r2SCAN+D4 predicts that Mo$_3$S$_7$Br$_4$ [R$\bar{3}$m, no. 166] has an atomic volume of 28.1 Å³/atom.
r2SCAN+rVV10 predicts that K$_2$Sc$_6$Te$_9$ [P6$_3$/mcm, no. 193] has an atomic volume of 31.1 Å³/atom.
r2SCAN gives Ca$_3$MnN$_3$ [Cmcm, no. 63] an atomic volume of 15.2 Å³/atom.
r2SCAN+rVV10 predicts that Ba2SiH4 [Imm2] has an atomic volume of 18.9 Å³/atom.
r2SCAN gives La$_3$Mg$_3$Ni$_2$Zn [P$\bar{6}$2m, no. 189] an atomic volume of 23.1 Å³/atom.
r2SCAN predicts that Sc$_2$Hf$_2$GeSe$_8$ [C2/m, no. 12] has an atomic volume of 25.5 Å³/atom.
r2SCAN+D3 predicts that Ba$_3$Ir [P6$_3$/mcm, no. 193] has an atomic volume of 49.1 Å³/atom.
r2SCAN gives Rb2Pb2O3 [I213] an atomic volume of 24.1 Å³/atom.
r2SCAN predicts that ScAuSi [F$\bar{4}$3m, no. 216] has an atomic volume of 19.4 Å³/atom. When ScAuSi (P-6m2) is measured, the volume is 17.42 Å³/atom (diffraction).
r2SCAN+U predicts that NiAl5O9 [Cc] has an atomic volume of 8.6 Å³/atom.
r2SCAN+rVV10 predicts that Sr2AlHF6 [Pnma] has an atomic volume of 14.3 Å³/atom.
r2SCAN gives LiScAg$_2$ [Fm$\bar{3}$m, no. 225] an atomic volume of 18.0 Å³/atom.
r2SCAN gives Fe$_5$Ge$_2$As$_2$ [P4$_2$/m, no. 84] an atomic volume of 14.2 Å³/atom.
r2SCAN+rVV10 predicts that TlO(OH) [Pnma, no. 62] has an atomic volume of 11.6 Å³/atom.
r2SCAN+rVV10 predicts that (AsH$_3$)(H$_2$S)$_3$(As$_4$S$_4$)$_4$ [P1, no. 1] has an atomic volume of 22.2 Å³/atom.
r2SCAN predicts that Hf$_4$ZrNi$_{15}$ [P4/mmm, no. 123] has an atomic volume of 12.7 Å³/atom.
r2SCAN+rVV10 predicts that GaAlSe3 [P-3m1] has an atomic volume of 23.3 Å³/atom.
HSEsol predicts that Ag4PbMg7Ga4Se16 [P-4] has an atomic volume of 25.7 Å³/atom.
PBEsol gives Sc$_3$Ni$_7$B$_2$ [P6$_3$/mmc, no. 194] an atomic volume of 11.7 Å³/atom.
r2SCAN gives K$_3$NaC$_{24}$ [Pmm2, no. 25] an atomic volume of 11.8 Å³/atom.
PBEsol gives RuSiAsP [Pmc2$_1$, no. 26] an atomic volume of 16.0 Å³/atom.
LDA gives CdIn$_2$O$_4$ (cadmium indium oxide) [Pnma, no. 62] an atomic volume of 12.1 Å³/atom. In the lab, CdIn2O4 (Fd-3m) shows a volume of 13.75 Å³/atom (diffraction).
r2SCAN predicts that Hf$_3$Pt$_3$GaSn$_2$ [Imm2, no. 44] has an atomic volume of 20.8 Å³/atom.
r2SCAN gives GdSnI$_8$O$_{23}$F [P1, no. 1] an atomic volume of 16.7 Å³/atom.
r2SCAN gives RbTl$_3$V$_2$O$_7$ [P3m1, no. 156] an atomic volume of 18.5 Å³/atom.
r2SCAN+rVV10 predicts that Cs$_3$Sc$_6$S$_{10}$ [Pm, no. 6] has an atomic volume of 25.0 Å³/atom.
r2SCAN gives Li7Hf14N18 [C2/m] an atomic volume of 11.0 Å³/atom.
r2SCAN+rVV10 predicts that Na3Zn4InF12 [R3] has an atomic volume of 12.1 Å³/atom.
r2SCAN+rVV10 gives KNaS$_4$ [I$\bar{4}$2d, no. 122] an atomic volume of 24.6 Å³/atom.
r2SCAN+rVV10 predicts that Li2ZnGaAlS5 [C222] has an atomic volume of 19.4 Å³/atom.
r2SCAN+rVV10 predicts that Ta2Te3S [P-3m1] has an atomic volume of 25.6 Å³/atom.
r2SCAN+rVV10 predicts that CuNbSe2 [P63mc] has an atomic volume of 18.6 Å³/atom.